Formula & Space group & Case & Method & Remark & Result & experiment \\
\hline
AgInIr4O8 & F-43m & - & DFT-PBE & - & DOS near E_F (about ±0.4 eV) 0.379 states/eV per atom & - \\
CsB2C6 & Amm2 & ε = +1.6% along [010], all other strain components zero & DFT-PBE & doubtful & strain energy 2.937 meV/atom & - \\
NiAs-type CuSn & P63/mmc & - & DFT-r2SCAN & - & mean atomic volume 19 Å³/atom & volume = 19.33 Å³/atom (diffraction) \\
RbLaS2 & R-3m & under biaxial strain of +2.4% in the (10-10) plane & DFT-PBEsol & - & low-frequency dielectric constant 13 & - \\
magnesium bromide & R-3m & with the lattice vectors of MgCl2 & HSE06@PBE & - & computed band-gap energy 6.0 eV & unstrained MgBr2 (P-3m1): band gap = 8.2 eV \\
ordered SnS0.25Se0.375Te0.375 & Pmm2 & (010) plane strained biaxially by +2%, remaining dimensions unchanged & DFT-PBE & - & strain energy 5.318 meV/atom; average in-plane normal stress (+ tensile, − compressive) 1.380 GPa & - \\
monoclinic Li2MnO3 & - & ε = +1.6% along [010], all other strain components zero & DFT (LDA) & doubtful & reciprocal of the direction-averaged inverse hole effective mass 3.183 m_0 & - \\
RuPt2Ni2Si4 & P3m1 & - & MACE-MPA-0 (machine-learned potential) & - & mean atomic volume 15 Å³/atom & - \\
lithium cobalt phosphate & Pnma & - & revPBE & - & net magnetic moment μ 0.4 μB per atom & saturation moment per atom = 0.5143 μB (olivine, orthorhombic, along b, pulsed-field magnetization) \\
ordered Cd2Ge0.5Si0.5O4 & P3m1 & - & MACE-MPA-0 (machine-learned potential) & - & mean atomic volume 14 Å³/atom & - \\
SiMoN2 & R-3m & - & DFT-PBE & doubtful: it includes the strain energy of another functional's geometry & formation energy -0.4 eV/atom & - \\
ordered Ge0.5Si0.5O2 & I41md & uniaxially strained by -1% along [110] & DFT-PBEsol & - & computed band-gap energy 3.0 eV & - \\
CoNi3O4 & Cmmm & uniaxially strained by +2% along [001] & DFT-PBE & - & longest Co–neighbour distance in the first coordination sphere 2.162 Å; average transverse strain -0.733 % & - \\
ordered AgAl0.5Ga0.5S2 & I-4 & - & PBEsol+D3(BJ) & - & reciprocal of the direction-averaged inverse hole effective mass 0.523 m_0; polycrystalline shear modulus in the Voigt-Reuss-Hill approximation 18.59 GPa; VRH Young's modulus 51.77 GPa; c11 100.6 GPa; c12 73.74 GPa & - \\
Ba2NbPbO6 & P4/mmm & - & DFT-PBEsol & - & computed band-gap energy 0.0 eV & - \\
zinc selenide & P6422 & - & DFT (LDA) & - & computed band-gap energy 0.7 eV & ZnSe (phase not stated): band gap = 2.8 eV (77 K) \\
Ti6SnSb & P-6m2 & at 7.5 GPa & SCAN & - & DOS near E_F (about ±0.2 eV) 1.106 states/eV per atom & - \\
Ge7Si5 & Cm & +1.5% shear strain between [001] and [010] & DFT-PBEsol & doubtful: the gap is so narrow that the bands may be crossed or inverted & computed band-gap energy 0.1 eV & - \\
Ag6MnNi2O6 & C2/c & - & DFT-r2SCAN & - & net magnetic moment μ 0.0 μB per atom & - \\
lutetium tantalate & Pc & - & RPBE & - & computed lowest direct band-gap energy E_dir 3.707 eV & - \\
IrPt2 & Immm & (001) plane strained biaxially by +3%, remaining dimensions unchanged & DFT (LDA) & doubtful: the average over energy may be far from the value at the Fermi level itself, and can even change the other way & DOS near E_F (about ±0.2 eV) 1.865 states/eV per atom & - \\
Cr3S4-type tricobalt tetraselenide & - & - & DFT-PBEsol & - & electronic density of states at the Fermi level N(E_F) 0.765 states/eV per atom; spin polarization near the Fermi level -16.56 %; maximum atom-resolved spin moment 0.186 μ_B & - \\
manganese(II) chloride & C2/m & under biaxial strain of -2.4% in the (001) plane & DFT (LDA) & - & net magnetic moment μ 0.0 μB per atom & - \\
Li2PdAl & F-43m & - & DFT-PBE & - & minimum optical phonon frequency ω_min at the Γ point (imaginary modes negative) 194.2 1/cm & - \\